At the GFN1-xTB (tight binding) level, a sheet of MoS2 (+1.6% biaxial strain in its plane) shows an energy relative to the unstrained cell of 5.280 meV/atom and a mean in-plane stress, positive in tension of 1.650 N/m.
At the SevenNet-0 (machine-learned potential) level, CdSrNF [R3m, #160] (remark: doubtful: it relaxed to a cell whose proportions differ from the given one's by over 8%; without LO-TO splitting) shows a highest zone-center phonon frequency of 351 cm-1.
At the r2SCAN level, Li4Br3Cl [Pm-3m] (+1.12% shear strain between [001] and [110]) shows a mean electron effective mass of 0.39 m_e.
At the PBEsol level, Cd2SSe [R3m, #160] shows a hole mass (harmonic mean over directions) of 0.182 m_e.
At the PBEsol level, Cs2Pb2Cl3Br3 [P-4m2] (+2% biaxial strain in the (001) plane) shows a strain normal to the (001) plane of -0.506 %.
Experimentally, unstrained Fe2SiO4 (Fd-3m) has a volume of 9.98 Å³/atom (293 K, diffraction). At the PBE level, Fe2SiO4 spinel (biaxially strained by +1.5% in the (001) plane) shows a volume of 10.2 Å³/atom.
At the PBEsol level, NbZr3O8 [R-3m, #166] (at 5 GPa) shows a volume of 10.5 Å³/atom.
According to LDA, MgAg4Cd2Sn [R-3m, #166] has a volume of 18.1 Å³/atom.
At the SevenNet-0 (machine-learned potential) level, FeCo9 [P-6m2] (+1.5% uniaxial strain along [1-100]) shows an energy relative to the unstrained cell of 1.064 meV/atom and a uniaxial stress, positive in tension of 2.129 GPa.
According to MACE-MPA-0 (machine-learned potential), Ti2TaVS8 [Cmm2, #35] (biaxially strained by +0.5% in the (100) plane) has a volume of 19.5 Å³/atom.
According to vdW-DF-cx, HfZrO4 [I4_1/a, #88] has a formation energy of -3.71 eV/atom.
According to PBE+D3(BJ), BiSb3S2Te4 [Cm, #8] (+1.6% strain along [100], no Poisson relaxation) has an energy relative to the unstrained cell of 0.985 meV/atom and a uniaxial stress, positive in tension of 0.687 GPa.
At the PBEsol level, Pb2STe [R-3m, #166] (biaxially strained by +1% in the (11-20) plane) shows a volume of 29.6 Å³/atom.
At the PBE level, ScGaO3 [R3c, #161] (biaxially strained by -1% in the (0001) plane) shows a volume of 10.9 Å³/atom.
According to HSE06@PBE, SnWO5 [Pm, #6] has a calculated band gap of 2.08 eV.
Experimentally, CdCO3 (R-3c) has a volume of 11.39 Å³/atom (diffraction). According to PBEsol, CdCO3 [Pnma, #62] has a volume of 10.8 Å³/atom.
According to PET-MAD-S 1.6 (machine-learned potential), Hg2ZnTe3 [I-4m2, #119] has a formation energy of -0.33 eV/atom.
According to GW (G0W0 from PBE), NaLiS2 [P3m1, #156] ((0001)-plane biaxial strain: +1.5%, cell clamped out of plane) has a calculated smallest direct gap of 2.839 eV.
At the PET-MAD-S 1.6+D3(BJ) (machine-learned potential) level, ZnSnN2 [R3m, #160] (remark: without LO-TO splitting) shows a highest zone-center phonon frequency of 666 cm-1.
According to PBEsol, a 2D sheet of GeSe (ε_biax = -3% in plane) has an energy relative to the unstrained cell of 18.15 meV/atom and a mean in-plane stress, positive in tension of -2.673 N/m.
At the HSE06@PBE level, Al3InP4 [Amm2, #38] (+1.5% uniaxial strain parallel to [100]) shows a calculated smallest direct gap of 2.252 eV.
According to GLLB-SC, Ge2BiSb3Se8 [Cm, #8] has a calculated band gap of 0.49 eV.
According to GFN1-xTB (tight binding), GeSi5 [P3m1, #156] (-1% uniaxial strain parallel to [0001]) has a volume of 22.2 Å³/atom.
At the PBEsol level, ScNbO4 [Cmmm, #65] (biaxially strained by -1.2% in the (010) plane) shows a mean electron effective mass of 0.82 m_e.
At the r2SCAN+rVV10 level, Ru2PtNi [P4/mmm, #123] (-2.4% uniaxial strain parallel to [100]) shows a calculated band gap of 0.00 eV.
According to BLYP+D3(BJ), alpha-BeI2 (-0.8% uniaxial strain parallel to [001]) has a calculated smallest direct gap of 4.235 eV.
According to r2SCAN, ZrTiNbN3 [P3m1, #156] (shear strain of +1.8% between the [11-20] and [0001] directions) has a density of states within about 0.2 eV of the Fermi level of 0.385 states/eV per atom.
According to PBEsol, full-Heusler LiIrGa2 ((001)-plane biaxial strain: +3%, cell clamped out of plane) has a density of states within about 0.2 eV of the Fermi level of 0.427 states/eV per atom, a mean Fermi velocity of 7.618 10⁵ m/s, an energy relative to the unstrained cell of 20.38 meV/atom and a mean in-plane stress, positive in tension of 7.468 GPa.
At the r2SCAN+rVV10 level, TaSnS3Se [P3m1] (remark: doubtful: it includes the strain energy of another functional's geometry) shows a formation energy of -0.81 eV/atom.
At the WC level, SiPSe3 [C2/m] (remark: doubtful: it includes the strain energy of another functional's geometry) shows a formation energy of -0.10 eV/atom.
At the PBEsol level, alpha-Ge3N4 shows a volume of 12.5 Å³/atom.
According to PBEsol+D3(BJ), Cs2ClBr [P4/mmm, #123] (biaxially strained by -3% in the (001) plane) has a mean electron effective mass of 0.47 m_e.